{"formula": "BiO₆Pb₂V", "sg": "P4/mmm", "case": "at p = 12 GPa", "xc": "hybrid DFT (HSE06)", "remark": "not the ground state", "calculated band gap [eV]": 0.00}
{"formula": "CoNiO₂", "sg": "R-3m", "case": "+1.2% (11-20) biaxial strain", "xc": "SevenNet-l3i5 (machine-learned potential)", "remark": "doubtful: it relaxed to a cell whose proportions differ from the given one's by over 8%", "volume [Å³ per atom]": 9.9}
{"formula": "CoFeNiPd", "sg": "Pmmm", "case": "uniaxial [010] strain of +3%, laterally clamped", "xc": "DFT (r2SCAN)", "net moment [μB per atom]": 1.47, "lab value": "unstrained Fe0.25Co0.25Ni0.25Pd0.25 (alloy, Fm-3m): saturation moment per atom = 1.478 μB (magnetization isotherm at 50 K)"}
{"formula": "Cd₂SSe", "sg": "P3m1", "xc": "Stillinger-Weber (force field)", "volume [Å³ per atom]": 26.2}
{"formula": "AlCu₆Pt", "sg": "R-3m", "xc": "rSCAN", "remark": "doubtful: it includes the strain energy of another functional's geometry", "energy of formation [eV per atom]": -0.12}
{"formula": "Cd₄SSe₅Zn₂", "sg": "P3m1", "xc": "DFT (r2SCAN)", "volume [Å³ per atom]": 26.2}
{"formula": "Al₂GaN₄Y", "sg": "P3m1", "xc": "DFT (PBE)", "lowest optical phonon at the zone centre (negative if imaginary) [cm⁻¹]": 68.40, "mean electronic relative permittivity": 5.955, "long-wavelength refractive index (mean over directions)": 2.440}
{"formula": "RuCoSi2", "sg": "P21", "case": "+1.2% shear strain between [010] and [100]", "xc": "DFT (PBEsol)", "mean distance to the nearest neighbour [Å]": 2.324, "shortest distance from Co to its first shell of neighbours [Å]": 2.301, "longest distance from Co to its first shell of neighbours [Å]": 2.850}
{"formula": "CdTe₂Zn", "sg": "I-42d", "xc": "HSE06@PBE", "calculated band gap [eV]": 1.65}
{"formula": "In", "sg": "I4₁/amd", "xc": "DFT (PBEsol)", "volume [Å³ per atom]": 26.6, "lab value": "In (I4/mmm): volume = 26.02 Å³/atom (diffraction)"}
{"formula": "CdPbSe₂", "sg": "R-3m", "case": "-1.5% (0001) biaxial strain", "xc": "DFT (r2SCAN)", "mean electron mass [electron masses]": 0.19}
{"formula": "In4NP2As", "sg": "R3m", "xc": "DFT (PBEsol)", "remark": "doubtful: it includes the strain energy of another functional's geometry", "energy of formation [eV per atom]": 0.00}